{"formula": "LaPd₃Pt₂", "sg": "P6₂22, no. 180", "xc": "DFT-r2SCAN", "calculated energy band gap [eV]": 0.0}
{"formula": "LaPt₂Sn₂", "sg": "P2₁/m, no. 11", "case": "temperature: 1200", "xc": "PET-MAD, by classical dynamics at 300 K", "α_L(300 K) from MD with a universal MLIP [ppm/°C]": 10.8}
{"formula": "KHfIO6", "sg": "P312", "xc": "DFT-r2SCAN", "average volume per atom [A^3/atom]": 16}
{"formula": "Sc3Ti2Sb3", "sg": "P63/mcm", "xc": "DFT-PBEsol", "ρ_calc [g/cm³]": 6.10, "DOS(E_F) [per eV per atom]": 0.54}
{"formula": "CsFeGeO4", "sg": "Cm", "xc": "DFT-PBE", "average volume per atom [A^3/atom]": 20}
{"formula": "LiBiO₂", "sg": "C2/c, no. 15", "xc": "r²SCAN+rVV10", "enthalpy of formation [eV per atom]": -1.6}
{"formula": "In₃PH₂Te₃", "sg": "P1, no. 1", "xc": "DFT-r2SCAN", "enthalpy of formation [eV per atom]": -0.3}
{"formula": "NaH₂P₃O₆F₆", "sg": "Cc, no. 9", "xc": "r²SCAN+rVV10", "enthalpy of formation [eV per atom]": -2.4}
{"formula": "manganese hexafluorozirconate", "sg": "R-3, no. 148", "xc": "DFT-r2SCAN", "average volume per atom [A^3/atom]": 16}
{"formula": "Na₂VBr₂Cl₂", "sg": "Cmmm, no. 65", "xc": "r²SCAN+U", "average volume per atom [A^3/atom]": 25}
{"formula": "rutile-type manganese(II) fluoride", "xc": "r²SCAN+U", "energy by which the lowest altermagnetic ordering is favored over its best non-AM competitor [meV per magnetic atom]": 5.1}
{"formula": "Sc2OsB2", "sg": "P4/mbm", "xc": "DFT-PBE", "total magnetic moment per atom [μB per atom]": 0.0}
{"formula": "PaAl₃", "sg": "P6₃/mmc, no. 194", "xc": "DFT-r2SCAN", "average volume per atom [A^3/atom]": 19}
{"formula": "Be2Si", "sg": "Fm-3m", "xc": "DFT-r2SCAN", "average volume per atom [A^3/atom]": 12}
{"formula": "KZnP", "sg": "P-6m2, no. 187", "xc": "DFT-r2SCAN", "average volume per atom [A^3/atom]": 24, "measured": "KZnP (P63/mmc): volume = 24.48 Å³/atom (diffraction)"}
{"formula": "MnNi3N", "sg": "Pmmm", "xc": "r²SCAN+rVV10", "largest atomic magnetic moment [Bohr magnetons]": 3.94, "magnetization [T]": 0.00, "absolute DOS spin polarization at E_F [%]": 0.0, "E(lowest non-FM order) − E(FM) [meV per magnetic atom]": -62}